{"compound": "NaCl-type InSe", "method": "r²SCAN", "net magnetic moment [μB/atom]": 0.0}
{"compound": "orthorhombic BaSiN2", "space_group": "Cmce, no. 64", "method": "r²SCAN", "bulk modulus [GPa]": 103}
{"compound": "monoclinic W4Nb (010)", "space_group": "C2/m, no. 12", "method": "r²SCAN", "work function [eV]": 4.7}
{"compound": "monoclinic ZnCo2B", "space_group": "C2/m, no. 12", "method": "r2SCAN+rVV10", "density [g/cm³]": 8.22, "energy above competing phases [meV/atom]": 43, "cohesive energy [eV/atom]": 4.63, "states at Fermi level [per eV per atom]": 0.54}
{"compound": "rhabdophane-type NdPO4", "method": "HSE", "remark": "4f levels left out", "calculated band gap [eV]": 7.0}
{"compound": "ottemannite Sn2S3", "space_group": "Pnma, no. 62", "method": "HSE06+D3", "formation energy [eV/atom]": -0.5, "measured": "formation enthalpy -63 kcal/mol (298 K)"}
{"compound": "orthorhombic CdPrKTe3", "space_group": "Cmcm, no. 63", "method": "r2SCAN+rVV10", "density [g/cm³]": 5.28, "energy above competing phases [meV/atom]": 18}
{"compound": "hexagonal TiHf2N (10-13)", "space_group": "P63/mmc, no. 194", "method": "r²SCAN", "work function [eV]": 4.1}
{"compound": "NaCl-type ThGe (100)", "method": "r2SCAN+rVV10", "surface energy [J/m2]": 1.1}
{"compound": "monoclinic ScPr7Cs24O24 (11-2)", "space_group": "Cm, no. 8", "method": "r²SCAN", "remark": "perhaps lowered by a distortion", "surface energy [J/m2]": 0.2}
{"compound": "monoclinic NiGdO2", "space_group": "P21/m, no. 11", "method": "r²SCAN", "calculated least direct gap [eV]": 0.79}
{"compound": "L12 Pt3Y", "method": "r²SCAN", "formation energy [eV/atom]": -1.1, "measured": "formation enthalpy -347.6 kJ/mol (direct synthesis calorimetry)"}